ScSbGe2Se5 (P3m1)
functional: LDA
cell volume per atom: 22.8 Å3/atom

face-centered cubic gold
functional: r2SCAN
cell volume per atom: 17.6 Å3/atom
lab value: volume = 16.88 Å³/atom (293 K, diffraction)

Fe2AlB2 MAB phase
functional: PET-OMat-S (machine-learned potential)
cell volume per atom: 9.0 Å3/atom
lab value: volume = 9.28 Å³/atom (diffraction)

insoluble anhydrite (calcium sulfate)
functional: PBEsol
cell volume per atom: 12.6 Å3/atom
lab value: volume = 12.73 Å³/atom (diffraction)